| Formula | Space group | System | Method | Remark | Result | measured |
|---|---|---|---|---|---|---|
| Fe4PdPt3 | I4/mmm | - | LDA | - | density of states N(E) averaged over approximately E_F ± 0.2 eV 0.734 states/eV per atom; spin polarisation near the Fermi level -41.54 %; largest on-site spin moment 2.823 μB | - |
| solid hydrogen peroxide (HO) | - | at 6 GPa | rVV10 | without LO-TO splitting | maximum zone-center phonon frequency (no LO-TO splitting) 3108 cm^-1 | - |
| FeNi2HgN | P4/mmm | - | HSE12s | doubtful | largest on-site spin moment 3.292 μB | - |
| Mg2PbSiAs4 | I-4 | - | HSE06 | - | lowest Γ-point phonon frequency excluding acoustic modes (imaginary reported as negative) 64.37 cm^-1 | - |
| BaAl2SiSn | P3m1 | - | r²SCAN | - | formation energy from the elements -0.3 eV per atom | - |
| Sc5AlN6 | P-3m1 | - | LAK | - | calculated lowest direct bandgap 1.815 eV | - |
| AgCd2InS4 | I-42m | under biaxial strain of -4.5% in the (001) plane | r²SCAN+D3(BJ)-ATM | doubtful | static k value 9 | - |
| W | Pm-3n | +1.2% biaxial strain in the (110) plane | HSE06 | - | atomic volume 16 Å3/atom | unstrained W (Pm-3n): volume = 16.42 Å³/atom (diffraction) |
| HfV5 | P-3m1 | - | PET-MAD-S 1.6 (machine-learned potential) | without LO-TO splitting | maximum zone-center phonon frequency (no LO-TO splitting) 242 cm^-1 | - |
| corundum-type V2O3 | R-3c | +1.6% uniaxial strain along [0001] | HSE06 | - | largest on-site spin moment 1.675 μB; ΔE vs. the undeformed cell 2.223 meV per atom; uniaxial stress σ (positive in tension) 4.345 GPa | unstrained V2O3 (R-3c): ordered moment = 1.2 μB (for V) |
| Ti3Zn2Al | P2/m | - | HSE06 | - | atomic volume 16 Å3/atom | - |
| IrC2 | Immm | - | HSE06 | - | atomic volume 10 Å3/atom | - |
| Hf2TiRu3Fe3Sn3 | Imm2 | - | HSE06 | - | calculated band gap 1.2 eV | - |
| CsSbSTe | R3m | - | PBEsol+D3(BJ) | - | average ε_∞ 10.89; direction-averaged n(0) 3.301 | - |
| MgLaCuP2 | P3m1 | under biaxial strain of -0.8% in the (11-20) plane | PBEsol | - | lowest Γ-point phonon frequency excluding acoustic modes (imaginary reported as negative) 103.2 cm^-1 | - |
| TiRh2 | Cmmm | under biaxial strain of +0.5% in the (001) plane | PET-OMAD-S (machine-learned potential) | without LO-TO splitting | maximum zone-center phonon frequency (no LO-TO splitting) 276 cm^-1 | - |
| Al2B3N4As | Imm2 | same cell size and shape as Al2B3N4P | HISS | - | calculated lowest direct bandgap 1.675 eV | - |
| KAgSe | P63/mmc | - | PET-MAD-S 1.6 (machine-learned potential) | - | atomic volume 27 Å3/atom | KAgSe (P4/nmm): volume = 25.84 Å³/atom (diffraction) |
| Ca2Pt5AuAl4 | Cmmm | - | HSE06 | - | calculated band gap 0.0 eV | - |
| RbNaPtC2 | P3m1 | - | LDA | - | formation energy from the elements 0.1 eV per atom | - |
| ScYN2 | Pmm2 | - | PET-OMat-S (machine-learned potential) | - | incompressibility 170 GPa | - |
| In3GaAl2Sb6 | P3m1 | - | vdW-DF-C09 | doubtful: it includes the strain energy of another functional's geometry | formation energy from the elements -0.1 eV per atom | - |
| aluminium monoxycarbide (Al2CO) | P-4m2 | biaxially strained by +4.5% in the (001) plane, cell otherwise fixed | HSE06 | - | calculated band gap 2.2 eV | - |
| Pd8Al | I4/mmm | - | GFN1-xTB (tight binding) | - | lowest Γ-point phonon frequency excluding acoustic modes (imaginary reported as negative) 93.14 cm^-1 | - |